Calculated properties

Pb2ZnO2Br2 in C2/m; rVV10 (remark: without LO-TO splitting); highest phonon wavenumber at q = 0 (without LO–TO splitting) 561 cm⁻¹
Zr3MnO in Pm-3m, -3% uniaxial strain along [110]; GGA-PBEsol (remark: without LO-TO splitting); highest phonon wavenumber at q = 0 (without LO–TO splitting) 586 cm⁻¹
ZrNi5 in Cmmm, on the lattice of TiNi5; r²SCAN (remark: without LO-TO splitting); highest phonon wavenumber at q = 0 (without LO–TO splitting) 306 cm⁻¹
VNbP2 in Pmc2_1; PET-MAD-S 1.6 (machine-learned potential) (remark: without LO-TO splitting); highest phonon wavenumber at q = 0 (without LO–TO splitting) 388 cm⁻¹
BaInBO3F2 in P63/m; GGA-PBEsol (remark: without LO-TO splitting); highest phonon wavenumber at q = 0 (without LO–TO splitting) 1264 cm⁻¹
BiNbO4 in Pbcn; r²SCAN (remark: without LO-TO splitting); highest phonon wavenumber at q = 0 (without LO–TO splitting) 767 cm⁻¹ [expt.: BiNbO4 (Pnna): highest zone-centre phonon = 894 cm⁻¹ (powder, Raman scattering at room temperature)]
TaW3Mo4 in Pmmm, -0.75% biaxial strain in the (100) plane; HSE (remark: without LO-TO splitting); highest phonon wavenumber at q = 0 (without LO–TO splitting) 283 cm⁻¹
ScRu3C in Pm-3m; HSE (remark: without LO-TO splitting); highest phonon wavenumber at q = 0 (without LO–TO splitting) 538 cm⁻¹